Simulation summary

Formula & Symmetry & Case & Method & Result & experiment \\
\hline
tetragonal Fe$_{4}$Co & I4/m, no. 87 & (1 1 0)-oriented surface, 13.5 Å thick film & PET-OMat-S (machine-learned potential) & surface formation energy 2.58 J m-2 & - \\
SiO2 & Pna21 & Sb substituting for Si, 12.5% Sb & DFT (PBEsol) & a-axis length 5.075 Å; unit-cell parameter b 7.425 Å; length of lattice vector c 5.073 Å; average distance from the impurity site to the 4 nearest atoms 1.975 Å; volume change per atom 4.480 % & - \\
Pt2Mo-type VNi$_{2}$ & Immm, no. 71 & (0 0 1)-oriented surface, 11.3 Å thick film & DFT (PBE) & theoretical band gap 0.00 eV & - \\
monoclinic Mo$_{6}$C$_{5}$ & C2/m, no. 12 & P substitutional on C (P$_{\mathrm{C}}$) (site 2 of 3), 1-in-15 replacement & DFT (PBE) & electronic DOS in a window of about ±0.4 eV centered on the Fermi energy 0.589 states/eV per atom & - \\
monoclinic Ba$_{2}$BiTaO$_{6}$ & - & (0 1 0)-oriented surface, 6.0 Å thick film & AM05 & theoretical E$_{g}$ (direct) 3.191 eV & Ba2BiTaO6 (R-3): band gap 3.2 eV (film, 40 nm, optical absorption) \\
monoclinic InB$_{2}$N$_{3}$ & Cm, no. 8 & - & DFT (PBE) & density ρ 4.466 g cm⁻³; average nearest-neighbor distance ⟨d$_{NN}$⟩ 1.641 Å; a-axis length 13.06 Å; unit-cell parameter b 2.692 Å; length of lattice vector c 9.369 Å; β (conventional cell) 126.3 deg & - \\
B1 KF & - & (1 1 0)-oriented surface, 20.6 Å thick film & r2SCAN+D3(BJ)-ATM & E$_{vac}$ − E$_{VBM}$ 5.93 eV & KF (Fm-3m): ionisation energy 10.44 eV (photoelectric threshold) \\
hexagonal MoNbSe$_{4}$ & P$\bar{6}$m2, no. 187 & - & PBE+D3(BJ) & electronic DOS in a window of about ±0.4 eV centered on the Fermi energy 0.394 states/eV per atom & - \\